Q: What does SevenNet-l3i5 (machine-learned potential) give for RbClF (I4/mmm, #139)?
A: The single-crystal elastic constant C44 is 3.08 GPa, the Poisson's ratio (Voigt–Reuss–Hill average) is 0.324, the speed of sound (longitudinal, polycrystalline) is 3.005 km s⁻¹, the v_t (polycrystal) is 1.534 km s⁻¹ and the θ_D from elastic constants is 172.3 K.

In experiments on unstrained AgAlSe2 (I-42d), the band gap is 2.55 eV.
Q: What does LMBJ give for chalcopyrite silver aluminium selenide (under uniaxial strain of -0.8% in the [110] direction)?
A: The calculated lowest direct bandgap is 2.357 eV.

Task: estimate the r2SCAN meta-GGA result for In4PSb3 (R3m) (-1.5% uniaxial strain along [0001]).
Answer: density of states N(E) averaged over approximately E_F ± 0.2 eV 0.039 states/eV per atom, strain energy per atom 1.854 meV per atom and σ_uniaxial (tensile > 0) -1.193 GPa

In the lab, MnRhCoGe (LiMgPdSn-type (Y-type) cubic Heusler, F-43m) shows a saturation moment per atom of 1.225 μB (5 K, vibrating sample magnetometry up to 50 kOe).
Task: estimate the DFT (PBEsol) result for MnRhCoGe (F-43m, #216) (under uniaxial strain of -2% in the [111] direction).
Answer: net magnetization 1.25 μB/atom

Q: What does PET-OMat-S (machine-learned potential) give for Sr5N2Se2 (C2/m, #12) (at p = 2 GPa)?
A: The volume per atom is 25.9 Å3/atom.

Q: What does DFT (PBEsol) give for Ge3Se4 (C2/m, #12) (+1.6% (010) biaxial strain)?
A: The volume per atom is 22.7 Å3/atom.

As measured, LuVO4 (I41/amd) has a band gap of 3.8 eV (single crystal).
Q: What does B1WC give for scheelite-type lutetium orthovanadate?
A: The calculated band gap is 3.98 eV.

Q: What does DFT (PBEsol) give for ordered GaP0.4As0.6 (I-4m2, #119)?
A: The heat of formation is -0.34 eV atom⁻¹.

Task: estimate the rVV10 result for CH3Cl (Cmc2_1, #36) (at p = 1.5 GPa).
Answer: volume per atom 10.2 Å3/atom

Task: estimate the HSE06 hybrid DFT result for BaSr2Ca3 (P4/mmm, #123) (-1% (100) biaxial strain).
Answer: volume per atom 52.2 Å3/atom

Q: What does evGW0@r2SCAN give for Al4BPAs4 (Imm2, #44) (cell parameters taken from Ga4BPAs4)?
A: The calculated band gap is 1.54 eV.

Q: What does r2SCAN meta-GGA give for Y3Ni2Zn3 (P-62m, #189)?
A: The volume per atom is 19.5 Å3/atom.